Computed values

Compound  Space group  Case  measured  Theory  Remark  Result
FeCo₃Cr₂O₈  Cm  -  -  PBE+U  -  largest single-site spin moment (m_max) 4.230 μB
BiSbS₃  -  nanosheet  -  DFT (PBEsol)  -  lattice parameter a 3.824 Å; unit-cell edge length b 14.10 Å; average nearest-neighbor distance 2.550 Å; thickness excluding van der Waals radii 6.643 Å; d_min(S–first shell) 2.476 Å; longest center-to-vertex distance in the S coordination polyhedron 2.639 Å
Ta₃NbS₈  Imm2  -  -  r2SCAN+rVV10  doubtful  electronic density of states near the Fermi level (within about 0.4 eV) 0.598 states/eV per atom
K2SnGeO4  C2  -  -  LAK  -  m_e* 1.14 m0
Lu₂Zn₁₇  R3̄m  -  -  r2SCAN meta-GGA  doubtful: it includes the strain energy of another functional's geometry  enthalpy of formation -0.23 eV/atom
MnSnN₂  P3m1  -  -  r2SCAN meta-GGA  -  net spin moment 0.72 μB per atom
GeSiO₄  I4₁md  -  -  MS2  doubtful: it includes the strain energy of another functional's geometry  enthalpy of formation -2.14 eV/atom
ScInO3  R32  +1% biaxial strain in the (0001) plane  -  SevenNet-0 (machine-learned potential)  -  strain energy per atom 2.206 meV per atom; average in-plane stress (tensile positive) 2.792 GPa
Pb2SrTi3O9  Cmmm  at 4 GPa  -  DFT-LDA  -  atomic volume 11.5 Å³ per atom
WSeTe  -  nanosheet, biaxial in-plane strain ε = +2.4%  -  WC  -  E_vac − E_CBM 3.87 eV
dichromium tritelluride  R3̄  +1% (112̄0) biaxial strain  unstrained Cr2Te3 (P-31c): density = 7 g/cm³  DFT (PBEsol)  -  lattice parameter a 6.807 Å; c-axis length 18.10 Å; crystal density 6.737 g cm⁻³; average nearest-neighbor distance 2.687 Å; d_min(Cr–first shell) 2.680 Å; longest center-to-vertex distance in the Cr coordination polyhedron 3.095 Å
manganese tetraphosphide  I4/mmm  initial space group: Immm  -  r2SCAN meta-GGA  not the ground state; doubtful: it includes the strain energy of another functional's geometry  energy relative to the I4/mmm phase 1.86 meV per atom
Ca₂SnTeO₆  C2/m  +1.5% (001) biaxial strain  -  DFT (PBE)  -  m_e* 0.45 m0
Li₃PS₂Se₂  Fmm2  ε = -4.5% along [001], all other strain components zero  -  DFT (PBE)  -  harmonic mean of the directional hole effective masses 0.915 m0; strain energy per atom 2.821 meV per atom; axial stress under uniaxial loading (tensile positive) -0.936 GPa
GaAl₂B₃Sb₆  P3m1  -  -  SCAN  doubtful: it includes the strain energy of another functional's geometry  enthalpy of formation 0.29 eV/atom
hafnium germanate  P2/c  -  -  DFT (PBEsol)  -  m_e* 0.55 m0
LaIrP  I41md  -  -  rev-vdW-DF2  -  atomic volume 20.8 Å³ per atom
YSc₂InN₄  Pmm2  -  -  DFT (PBE)  -  lattice parameter a 3.297 Å; unit-cell edge length b 4.666 Å; c-axis length 6.581 Å; crystal density 5.736 g cm⁻³; average nearest-neighbor distance 2.278 Å; d_min(In–first shell) 2.334 Å
MgS  P63mc  -  MgS (Fm-3m): volume = 17.61 Å³/atom (diffraction)  rVV10  -  atomic volume 23.0 Å³ per atom
YSc₂N₃  P3̄m1  +0.5% (0001) biaxial strain  -  DFT (PBEsol)  -  atomic volume 12.3 Å³ per atom
MgZnO₂  Cm  uniaxially strained by +3% along [010]  -  BLYP  -  harmonic mean of the directional hole effective masses 1.145 m0
TiZrO4  P-4m2  -  -  LDA+U  -  atomic volume 10.1 Å³ per atom
layered perovskite Li₂SrTa₂O₇  I4/mmm  +2.4% (001) biaxial strain  unstrained Li2SrTa2O7 (I4/mmm): a = 3.95, c = 18.2 Å (diffraction)  DFT (PBE)  -  lattice parameter a 4.069 Å; c-axis length 17.99 Å; crystal density 6.413 g cm⁻³; average nearest-neighbor distance 2.063 Å; d_min(Li–first shell) 2.107 Å; longest center-to-vertex distance in the Li coordination polyhedron 2.107 Å
ReCu₂Cl₆  R3̄  -  -  DFT (PBEsol)  not the ground state; doubtful  m_e* 1.24 m0